Simulation summary

Y2AsTe (R-3m)
functional: r2SCAN meta-GGA
magnetic moment: 0.00 Bohr magnetons per atom

CoNiBe3 (Cmcm)
functional: r2SCAN meta-GGA
formation energy: -0.32 eV atom⁻¹

Fe3Rh2Sn (P-3m1)
functional: r²SCAN+rVV10
mean atomic volume: 14.0 A^3/atom

BiInO3 (Pnma)
functional: r2SCAN meta-GGA
mean atomic volume: 13.7 A^3/atom
lab value: volume = 13.99 Å³/atom (diffraction)

Ag4I3Br (Pm-3m)
functional: r²SCAN+rVV10
effective mass of electrons: 0.29 m_0

Ta3Te2 (I4/mmm)
functional: r²SCAN+rVV10
largest plasma energy ħω_p along any direction: 5.08 eV
average in-plane plasma frequency: 5.08 eV

LuSI (R-3m)
functional: vdW-DF-cx
formation energy: -1.74 eV atom⁻¹

CuAu-type NbIr
functional: r2SCAN meta-GGA
formation energy: -0.59 eV atom⁻¹